Computed values

[SevenNet-0 (machine-learned potential)] strontium zinc oxide (SrZnO2) [R-3m, rhombohedral], +2% biaxial strain in the (10-10) plane, other dimensions held: energy relative to the unstrained cell = 6.886 meV/atom, mean in-plane stress, positive in tension = 2.685 GPa
[rev-vdW-DF2] 3R-tungsten disulphide [R3m, rhombohedral], +2.4% uniaxial strain along [1-100], other dimensions held: energy relative to the unstrained cell = 6.942 meV/atom, uniaxial stress, positive in tension = 5.401 GPa
[DFT-PBEsol] Cu2SiS3 [Cmc21], +2.25% biaxial strain in the (010) plane: calculated band gap = 1.02 eV [experimental value: unstrained Cu2SiS3 (phase not stated): band gap = 2.56 eV]
[DFT (LDA)] Mn-Ga compound MnGa4 [Im-3m, cubic], +2% biaxial strain in the (001) plane: magnetic moment = 0.00 μB/atom
[r2SCAN+SOC] Ba2AuSi (barium gold silicide) [R3m, rhombohedral]: density of states within about 0.2 eV of the Fermi level = 0.657 states/eV per atom, mean Fermi velocity = 3.460 10⁵ m/s
[DFT (LDA)] Zr2InAs (zirconium indium arsenide) [R3m, rhombohedral]: calculated band gap = 0.00 eV
[rVV10] Sr2AsPS6 [R3, rhombohedral]: elastic constant C13 = 11.70 GPa, elastic constant C33 = 28.79 GPa, elastic constant C44 = 3.14 GPa, Poisson's ratio (Hill average) = 0.370
[rev-vdW-DF2] ordered InSe0.5S0.5 [Cm, monoclinic], -1% uniaxial strain along [010]: energy relative to the unstrained cell = 0.428 meV/atom, uniaxial stress, positive in tension = -0.536 GPa
[MACE-MPA-0 (machine-learned potential)] Ag-Co-Zn-Ga compound AgCoZnGa [F-43m, cubic]: lowest optical phonon at the zone centre (negative if imaginary) = 104.7 cm⁻¹
[DFT-PBEsol] Sr4Sb2O [I4mm], +1% uniaxial strain along [001] (remark: doubtful): mean electronic relative permittivity = 8.667, long-wavelength refractive index (mean over directions) = 2.944
[HSE12s] Al2Ru [Pmmm]: calculated band gap = 0.00 eV [experimental value: Al2Ru (Fddd): band gap = 0.3 eV (polycrystal, 95% dense, Arrhenius fit of resistivity above 500 K)]
[DFT-r2SCAN] Al3GaS4Se2 [Cm, monoclinic]: lowest optical phonon at the zone centre (negative if imaginary) = 61.68 cm⁻¹
[DFT-HSE06] Na2YScSeS3 [Pm, monoclinic]: electron effective mass = 0.60 m_e
[DFT-HSE06] ZnCd4S2Se3 [R3m, rhombohedral]: calculated band gap = 1.54 eV
[DFT (LDA)] Al5N2Sb2P [Cm, monoclinic] (remark: doubtful: it includes the strain energy of another functional's geometry): formation energy = -0.54 eV/atom
[HSEsol+SOC] InGa2BAs4 [Cm, monoclinic]: calculated band gap = 0.59 eV
[vdW-DF2] In3Al2AsSb4 [R3m]: volume = 35.2 Å³/atom
[DFT-r2SCAN] Hf2S [P63/mmc], +1.2% biaxial strain in the (10-10) plane (remark: doubtful): density of states within about 0.2 eV of the Fermi level = 0.458 states/eV per atom
[DFT-HSE06] ZrSi5N8 [R-3m, rhombohedral]: calculated smallest direct gap = 2.934 eV
[DFT-HSE06] Cd4S2SeTe [R3m, rhombohedral], +1.5% uniaxial strain along [1-100], other dimensions held: calculated band gap = 0.74 eV
[DFT-HSE06] Zr3S4Te2 [P-3m1, trigonal]: calculated band gap = 0.00 eV
[MACE-MPA-0 (machine-learned potential)] Mg-La-Al compound Mg3LaAl8 [P3m1, trigonal]: lowest optical phonon at the zone centre (negative if imaginary) = 95.58 cm⁻¹
[DFT-r2SCAN] Ti2InB2 (titanium indium boride) [Cmmm, orthorhombic]: electron-phonon coupling constant λ = 0.319, electrons' mean free path at 300 K = 8.022 nm
[SevenNet-0 (machine-learned potential)] Pd3Ir3GeSi2 [P-6, hexagonal]: shear modulus (Hill average) = 38.68 GPa, Young's modulus (Hill average) = 109.0 GPa, elastic constant C11 = 266.7 GPa, elastic constant C12 = 183.8 GPa, elastic constant C13 = 175.4 GPa, elastic constant C33 = 213.8 GPa
[r2SCAN+SOC] Mo2BGa [P63/mmc, hexagonal]: density of states within about 0.2 eV of the Fermi level = 0.466 states/eV per atom
[DFT-PBEsol] Hf-Ag-Ni-Al compound HfAgNiAl [P63mc, hexagonal]: formation energy = -0.36 eV/atom
[MACE-MPA-0 (machine-learned potential)] Y2SbSe [P4/mmm]: shear modulus (Hill average) = 37.33 GPa, Young's modulus (Hill average) = 93.14 GPa, elastic constant C11 = 104.9 GPa, elastic constant C12 = 61.03 GPa, elastic constant C13 = 14.54 GPa, elastic constant C33 = 163.9 GPa
[DFT-HSE06] Mn-Rh compound Mn3Rh [Pm-3m, cubic], +2.25% biaxial strain in the (001) plane, other dimensions held (remark: doubtful): lowest optical phonon at the zone centre (negative if imaginary) = 212.5 cm⁻¹
[mBJ] 2-MnP4 [P-1], -1% biaxial strain in the (010) plane: calculated band gap = 0.90 eV [experimental value: unstrained MnP4 (monoclinic 8-layer (8L), C2/c): band gap = 0.28 eV (single crystal, thermal gap, twice the resistivity activation energy, resistivity vs temperature)]
[evGW0@r2SCAN] Al5P2AsSb2 [R3m, rhombohedral]: calculated smallest direct gap = 1.404 eV
[DFT-r2SCAN] Ni-Au-Sn compound Ni2AuSn2 [P3m1, trigonal], at 6 GPa: volume = 16.2 Å³/atom
[DFT-HSE06] Sc2GeSe [P63/mmc, hexagonal]: lowest optical phonon at the zone centre (negative if imaginary) = 74.59 cm⁻¹